Simulation summary

compound	space group	functional	result
CaCr₂O₄ (calcium chromium oxide)	Cmcm, No. 63	r²SCAN+U	net magnetic moment μ 0.0 μB/atom
NaCuZnS₂ (sodium copper zinc sulfide)	P3m1, No. 156	PBE	mean atomic volume 19 Å3/atom
AgWF₈ (silver tungsten fluoride)	P2₁, No. 4	r²SCAN+U	crystallographic density D_x 4.46 g/cm^3
ZrNiBC	P4/nmm, No. 129	r2SCAN	ΔH_f -0.7 eV/atom
Y₄MnFe₃O₁₂ (yttrium manganese iron oxide)	P-1, No. 2	r2SCAN	net magnetic moment μ 0.1 μB/atom
Lu-Pd-Al compound LuPd₂Al	Fm-3m, No. 225	PBE	ΔH_f -0.9 eV/atom
rhombohedral CsPbF₃	-	PBE0	ΔH_f -2.6 eV/atom
SmHg2Ga2	I4/mmm	the Hubbard-I limit (on PBEsol, with multiplets scaled to measurement)	E(empty 4f) − E_F 0.40 eV; rare-earth valence (Hubbard-I) 3